First-principles data

With DFT (PBEsol), we obtain for MgCaRb2Sb2 in P-4m2 an elastic constant C44 of 8.47 GPa, a Poisson's ratio (Hill average) of 0.262, a longitudinal speed of sound in a polycrystal of 3.188 km/s, a transverse speed of sound in a polycrystal of 1.811 km/s and an elastic Debye temperature of 181.0 K.

Calculations on ordered Ti3Te0.5S0.5 in C2/m (2/2 superlattice) with hybrid DFT (HSE06) yield a computed band gap of 0.00 eV.

With DFT (r2SCAN), we obtain for TiHfY6O2 in Pmma (2/2 superlattice) (remark: doubtful: the cells may be in different spin or electronic states, so their differences needn't come from the stated change) a density of states within about 0.4 eV of the Fermi level of 1.125 states/eV per atom.

Calculations on ordered TaAs0.5P0.5 in Cm with DFT (PBEsol) yield a volume of 16.3 Å³/atom.

Calculations on BiAu4In2Sb in Amm2 (2/2 superlattice) with DFT (r2SCAN) yield a density of states within about 0.4 eV of the Fermi level of 0.372 states/eV per atom.

Calculations on Ni3PtCo2 in P3m1 with DFT-LDA yield a density of states within about 0.4 eV of the Fermi level of 1.323 states/eV per atom, a spin polarisation near the Fermi level of -60.92 % and a largest spin moment on one atom of 1.735 μB.

With DFT-LDA, we obtain for Li2TaNbFe2Sn2 in P-4m2 (1 + 1 superlattice) a hole mass (harmonic mean over directions) of 0.911 m_e.

Calculations on SnPb3Se4 in C2/m with SevenNet-0 (machine-learned potential) yield a formation energy of -0.54 eV/atom.

Experimentally, CrO2 (P42/mnm) has a formation enthalpy of -140.9 kcal/mol (298 K). Calculations on CrO2 in R3m with RPA@r2SCAN yield a formation energy of -1.70 eV/atom.

Calculations on Ta4VW in Pmmm (1 + 1 superlattice) with AM05 yield a density of states within about 0.4 eV of the Fermi level of 1.237 states/eV per atom.

With DFT (r2SCAN), we obtain for FeSrO2 in Cmcm a formation energy of -2.16 eV/atom.

With SevenNet-0 (machine-learned potential), we obtain for IrCoVSi3 in R3m (2/2 superlattice) a formation energy of -0.46 eV/atom.

Calculations on PbCsP in R3m with hybrid DFT (HSE06) yield a volume of 35.9 Å³/atom.

Calculations on Mg2Zn2S2SeTe in Pm (2 + 2 superlattice) with DFT (PBEsol) (remark: doubtful) yield a hole mass (harmonic mean over directions) of 0.545 m_e.

Calculations on HfTiAg2 in P4mm (1 + 1 superlattice) with DFT (PBEsol) (remark: doubtful: the average over energy may be far from the value at the Fermi level itself, and can even change the other way) yield a density of states within about 0.4 eV of the Fermi level of 0.533 states/eV per atom.

With HISS, we obtain for NbAsP in Cm a volume of 16.6 Å³/atom.

With hybrid DFT (HSE06), we obtain for CaLaSe2 in P4/mmm a formation energy of -2.16 eV/atom.

With DFT (r2SCAN), we obtain for Fe2Ni5Pd5 in Pmma (2 + 2 superlattice) a computed band gap of 0.00 eV.

With OFR2, we obtain for AlNb6Sb in Pm-3 (1/1 superlattice) a volume of 17.6 Å³/atom.

With DFT (r2SCAN), we obtain for HgAuCsTeSe in Pmma (2/2 superlattice) a formation energy of -0.61 eV/atom.

Calculations on La3LuO in Pm-3m with DFT (PBEsol) yield a volume of 26.0 Å³/atom.

With DFT (PBEsol), we obtain for TiTe in P-6m2 a formation energy of -0.72 eV/atom.

With PET-OMat-S (machine-learned potential), we obtain for Ni8IrCoNb2 in Pmn2_1 (2/2 superlattice) a volume of 12.2 Å³/atom.

With PET-OMat-S (machine-learned potential), we obtain for AgNiCu4 in Amm2 a bulk modulus of 141 GPa.

With AM05, we obtain for Ni2PtCoIr4 in P-4m2 (1/1 superlattice) a density of states within about 0.4 eV of the Fermi level of 1.272 states/eV per atom.

In the lab, Co2FeGa (Fm-3m) shows a formation enthalpy of -103 kJ/mol (give or take 0.027, at 298 K, by direct synthesis calorimetry). Calculations on Co2FeGa in Fm-3m with RPA@PBEsol (remark: doubtful: it includes the strain energy of another functional's geometry) yield a formation energy of -0.23 eV/atom.

With DFT-LDA, we obtain for AuPdPtTi in I-4m2 a density of states within about 0.4 eV of the Fermi level of 0.477 states/eV per atom.

When AlYO3 (perovskite, Pnma) is measured, the formation enthalpy is -1813.4 kJ/mol, or -3.7589 eV/atom (298 K). Calculations on cubic perovskite AlYO3 in Pm-3m with rSCAN yield a formation energy of -3.60 eV/atom.

With optB86b-vdW, we obtain for PdTi3 in Pm-3n (remark: doubtful: it includes the strain energy of another functional's geometry) a formation energy of -0.36 eV/atom.

With r2SCAN+rVV10, we obtain for Cd3S2Se in Cc a formation energy of -0.78 eV/atom.

Calculations on PtCo3Fe3Mn in Pmm2 (1/1 superlattice) with DFT (PBEsol) yield a computed band gap of 0.00 eV.

With vdW-DF3-opt2, we obtain for Ta2NiRh in Pmm2 (1 + 1 superlattice) a volume of 15.0 Å³/atom.